KMgCuS2 [P2/c], +1.5% shear strain between [001] and [010] by SevenNet-0 (machine-learned potential) => energy relative to the unstrained structure 0.124 meV atom⁻¹, tangential stress 0.102 GPa
cubic ZrRuRhGa [F-43m, no. 216], shear strain of +1.12% between the [110] and [001] directions by HSEsol => D(E) averaged from about 0.2 eV below to about 0.2 eV above E_F 0.036 states/eV per atom, energy relative to the unstrained structure 0.719 meV atom⁻¹, tangential stress 1.378 GPa
triclinic BeZn3Cd2S4Se2 [P1, no. 1] by PBEsol => formation energy -0.75 eV atom⁻¹
tetragonal B3N2P [I-4m2, no. 119], +1.5% isotropic strain within the (110) plane by GFN1-xTB (tight binding) => cell volume per atom 8.0 Å3/atom
B20 CoSi [P213], +3% uniaxial strain along [111], other dimensions held by vdW-DF2 (remark: without LO-TO splitting) => highest Γ-point phonon frequency 380 cm⁻¹ [experimental value: unstrained CoSi (P213): highest zone-centre phonon = 420 cm⁻¹ (single crystal, infrared reflectivity)]
monoclinic Al4Si3GeP4 [Cm, no. 8] by r2SCAN => orientationally averaged electronic relative permittivity ε_r,∞ 9.220, long-wavelength index of refraction (isotropic average) 3.036
monoclinic dipotassium cyanamide (K2CN2) [C2/m, no. 12] by HSE06 => theoretical minimum vertical band gap 4.460 eV
rock-salt lead monoselenide, +1.2% isotropic strain within the (110) plane by GFN1-xTB (tight binding) => cell volume per atom 26.4 Å3/atom [experimental value: unstrained PbSe (Fm-3m): volume = 28.45 Å³/atom (120 K, diffraction)]
PdSe2Br6 [P-1], at 4 GPa by optB88-vdW (remark: doubtful: it relaxed to a cell whose proportions differ from the given one's by over 8%; without LO-TO splitting) => highest Γ-point phonon frequency 263 cm⁻¹
monoclinic lithium triniobate (LiNb3O8) [C2/c, no. 15] by MACE-MPA-0 (machine-learned potential) => shear modulus (VRH average) 47.96 GPa, E_VRH 121.4 GPa, ν_VRH 0.266, polycrystalline longitudinal elastic wave velocity v_l 5.657 km/s, speed of sound (shear waves, polycrystal) 3.196 km/s, Θ_D (elastic) 459.9 K
TaTiRu6 [P4/mmm] by HSE06 => D(E) averaged from about 0.2 eV below to about 0.2 eV above E_F 0.912 states/eV per atom
cubic AgPtSb [F-43m, no. 216] by LDA => lowest optical phonon frequency at Γ (imaginary shown as negative) 134.2 cm⁻¹
trigonal silver thioaluminate (AgAlS2) [P3m1, no. 156], (0001) in-plane biaxial strain of +3%, no out-of-plane cell relaxation by GLLB-SC => theoretical band gap 3.14 eV [experimental value: unstrained AgAlS2 (I-42d): band gap = 3.13 eV (single crystal, room-temperature gap)]
trigonal BaMg5P4 [P-3m1, no. 164] by r2SCAN => lowest optical phonon frequency at Γ (imaginary shown as negative) 74.93 cm⁻¹, orientationally averaged electronic relative permittivity ε_r,∞ 7.684, long-wavelength index of refraction (isotropic average) 2.772
hexagonal Ti3Ir2NiZn3 [P-62m, no. 189] by r2SCAN => basal-plane ρ_e-ph at 300 K 134.2 μΩ-cm, c-axis electron-phonon resistivity at 300 K 105.7 μΩ-cm, total EPC strength λ 0.782, mean free path of electrons at 300 K 2.151 nm
NiPd3O4 [Fmmm] by PBEsol (remark: doubtful: two programs disagree under PBEsol) => formation energy -0.62 eV atom⁻¹
TaWMo2P4 [Pmm2] by PBEsol => formation energy -0.75 eV atom⁻¹
monoclinic Ag2HSeI [P21/m, no. 11] by r2SCAN => lowest optical phonon frequency at Γ (imaginary shown as negative) 19.32 cm⁻¹
tetragonal Ti3GaN [P4/mbm, no. 127] by PET-OMat-S (machine-learned potential) => elastic tensor component C44 38.42 GPa, ν_VRH 0.332, polycrystalline longitudinal elastic wave velocity v_l 6.571 km/s, speed of sound (shear waves, polycrystal) 3.293 km/s, Θ_D (elastic) 457.8 K
monoclinic PbSn4Te5 [C2/m, no. 12] by r2SCAN => cell volume per atom 32.8 Å3/atom
tetragonal Mg5CdZn2O8 [P4/mmm, no. 123] by LDA => reciprocal of the direction-averaged inverse hole effective mass 0.612 m_e
In5As3Sb2 [Imm2] by PET-MAD-S 1.6 (machine-learned potential) => compression modulus 50 GPa
tetragonal TaRh [P4/mmm, no. 123], with the lattice vectors of VRh by HSE12 => theoretical band gap 0.00 eV [experimental value: unstrained TaRh (phase not stated): band gap = 0 eV (a metal, no gap)]
monoclinic HfZrCo2Zn [C2, no. 5] by HISS+SOC => theoretical band gap 0.00 eV
Al2B2PAs3 [Cm] by r2SCAN => cell volume per atom 17.5 Å3/atom
rhombohedral TaNb2C2 [R-3m, no. 166] by LDA => theoretical band gap 0.00 eV
C49 titanium disilicide, +1% isotropic strain within the (100) plane by PBEsol+DMFT => maximum dynamically screened moment of a d shell in the paramagnetic state 0.025 Bohr magnetons, instantaneous d-shell moment (maximum over sites) 1.633 Bohr magnetons, quasi-particle mass in units of the bare band mass 1.105
rhombohedral Ge4SSe3 [R-3m, no. 166] by PET-MAD-S 1.6 (machine-learned potential) (remark: without LO-TO splitting) => highest Γ-point phonon frequency 237 cm⁻¹
orthorhombic BaPdSe [Cmcm, no. 63] by r2SCAN => D(E) averaged from about 0.4 eV below to about 0.4 eV above E_F 0.044 states/eV per atom, maximum zone-centre phonon frequency ω_max of the modelled cell 172.4 cm⁻¹
cubic TaW2 [Fd-3m, no. 227] by PBEsol => formation energy 0.08 eV atom⁻¹
triclinic K4NiP2S8 [P-1, no. 2] by r2SCAN+rVV10 => formation energy -1.05 eV atom⁻¹
tetragonal CaPtZn2 [P4/mmm, no. 123] by optPBE-vdW => compression modulus 66 GPa